Computed values

We ran r2SCAN meta-GGA on ScMo3Mn8Al6C6 (space group Cm, monoclinic) and found that its B0 is 113 GPa.

We ran r2SCAN meta-GGA on LaGa3O3 (space group P1, triclinic) and found that its mean atomic volume is 14.4 Å³/atom.

We ran r2SCAN meta-GGA on BaInNb2N5 (space group Pna21) and found that its mean atomic volume is 17.6 Å³/atom.

When RhIn2 (space group Fm-3m) is calculated with r2SCAN meta-GGA, the net magnetic moment μ is 0.00 Bohr magnetons per atom.

Experiment gives CaF2 (fluorite, Fm-3m) a smallest direct gap of 11.7 eV (single crystal, Γ15-Γ1 interband transition, above exciton peak, reflection spectra). We ran r2SCAN meta-GGA on CaF2 (space group I4/mmm, tetragonal) and found that its calculated min. direct gap is 6.17 eV.

When SrCaFe(PO4)2 (space group P-1, triclinic) is calculated with r²SCAN+U (remark: the crystal is unstable), the energy required to liberate one O2 molecule is 5.94 eV per molecule.

When Li8Mn3Ge4O15 (space group P1, triclinic) is calculated with r²SCAN+U (remark: the magnetic order is undecided), the μ_0M_s is 0.17 T and the E(lowest non-FM order) − E(FM) is -162.4 meV per magnetic atom.

We ran r2SCAN meta-GGA on K4LiSn2N3 (space group P1) and found that its formation energy is -0.23 eV/atom.

We ran a Pourbaix diagram (r²SCAN+rVV10, with tabulated energies of ions and oxides) on Pb3CdZn2O6(OH)6 (space group P2_1/c, monoclinic) (pH: 7) and found that its thermodynamic driving force for aqueous decomposition at pH 7 and a potential of 0 V is 0.33 eV/atom, its fraction of non-O, non-H atoms dissolved or released as gas at pH 7 and 0 V is 50 % and its Pilling–Bedworth ratio for the O-containing solids formed at pH 7 and 0 V is 0.0.

We ran r²SCAN+rVV10 on BiRuO5 (space group P1, triclinic) (remark: the magnetic order is undecided) and found that its net magnetic moment μ is 0.00 Bohr magnetons per atom.

We ran r2SCAN meta-GGA on pyrochlore Y2Ru2O7 and found that its spin-spiral energy gain over the lowest collinear state is 0.0 meV per magnetic atom, its spin rotation per unit length along the spiral propagation direction is 0 ° per nm and its deviation from collinearity of the nearest mutually rotated spins in the spin spiral is 0.00 degrees.

We ran r2SCAN meta-GGA on OsN2 (space group R-3, rhombohedral) and found that its formation energy is 0.77 eV/atom.

When a Fe3ReO8(01-4) slab (space group P1, triclinic) is calculated with r2SCAN meta-GGA (remark: perhaps lowered by a distortion), the surface energy is 0.52 J/m².

We ran PBEsol against the same mixture on Ta2VC2 (space group R-3m, rhombohedral) (compare: mixture) and found that its ΔE vs. competing-phase mixture (PBEsol) is 68 meV atom⁻¹.

When K3MnGa2O6(OH)4 (space group Cm, monoclinic) is calculated with r2SCAN meta-GGA, the B0 is 18 GPa.

When (NO2)(PO3) (space group P6_3/m, hexagonal) is calculated with r²SCAN+rVV10, the net magnetic moment μ is 0.00 Bohr magnetons per atom.